First-principles data

With PBEsol, we obtain for MoReS2Te2 (space group Imm2) (+0.8% biaxial strain in the (001) plane) a theoretical VBM–CBM gap of 0.00 eV.
Calculations on Lu2SbO2 (space group I4/mmm, #139) with HSE06 yield a density of electronic states g(E) within roughly 0.2 eV on either side of the Fermi level of 0.102 states/eV per atom.
Calculations on PtSiS (space group Pca21, #29) with GLLB-SC yield a m_h* (harmonic average over directions) of 0.403 m_e.
With HSE06, we obtain for CsCl-type NpAs (space group Pm-3m) a theoretical VBM–CBM gap of 0.00 eV.
Calculations on FeTaTe3 (space group P21/m, #11) (NSP calculation) with LDA yield a density of electronic states g(E) within roughly 0.2 eV on either side of the Fermi level of 0.765 states/eV per atom.
Calculations on NiPS3 (nickel thiophosphate) (space group C2/m, #12) ([100] axis strained uniaxially by +2%) with rev-vdW-DF2 yield a m_h* (harmonic average over directions) of 0.754 m_e, a largest on-site spin moment of 1.046 μ_B, a strain-induced change in total energy of 2.793 meV per atom and a uniaxial stress (tension positive) of 2.553 GPa. When unstrained NiPS3 (monoclinic layered honeycomb, C2/m) is measured, the ordered moment is 1.05 μB (for Ni, quoted from earlier experiment).
Calculations on C6H18Si2S (space group C2/c, #15) with HSE06+D3 yield a theoretical VBM–CBM gap of 5.94 eV.
Calculations on CsKBi3 (space group Fmmm) with LDA (remark: doubtful: it includes the strain energy of another functional's geometry) yield a ΔH_f of -0.28 eV/atom.
Calculations on In2Si2O7 (indium disilicate) (space group Fd-3m, #227) with GAM yield a theoretical VBM–CBM gap of 1.97 eV.
With MACE-MPA-0 (machine-learned potential), we obtain for RhPtAl2 (space group Fm-3m, #225) a ΔH_f of -1.00 eV/atom.
With rVV10, we obtain for TlCrO2Cl2 (space group Pmm2, #25) (AFM stacking of FM (010) layers) a largest on-site spin moment of 2.456 μ_B and a ΔE vs. ferromagnetic start of 14.22 meV per Cr atom.
Calculations on orthorhombic NiGe (space group Pnma) with LDA yield a density of electronic states g(E) within roughly 0.2 eV on either side of the Fermi level of 0.293 states/eV per atom.
Calculations on Pt8Al (space group I4/mmm, #139) ([001] axis strained uniaxially by -2%) with LDA yield a density of electronic states g(E) within roughly 0.2 eV on either side of the Fermi level of 0.882 states/eV per atom, a strain-induced change in total energy of 2.740 meV per atom and a uniaxial stress (tension positive) of -2.935 GPa.
With rVV10, we obtain for C5H6N2O5 (space group P-1) (-1.2% biaxial strain in the (001) plane) a theoretical lowest direct band-gap energy E_dir of 2.541 eV.
With PBEsol, we obtain for Fe3Cu4 (space group R3, #146) a density of electronic states g(E) within roughly 0.2 eV on either side of the Fermi level of 0.743 states/eV per atom, a spin polarization near E_F of -46.78 % and a largest on-site spin moment of 2.302 μ_B.
With PBEsol, we obtain for Hf6ZrTiN2 (space group P4/mmm, #123) (P4/mmm-type order, 67% pairs of dissimilar atoms) a density of electronic states g(E) within roughly 0.4 eV on either side of the Fermi level of 0.849 states/eV per atom and a relative energy E_rel (reference: Fm-3m ordering) of -4.948 meV per atom.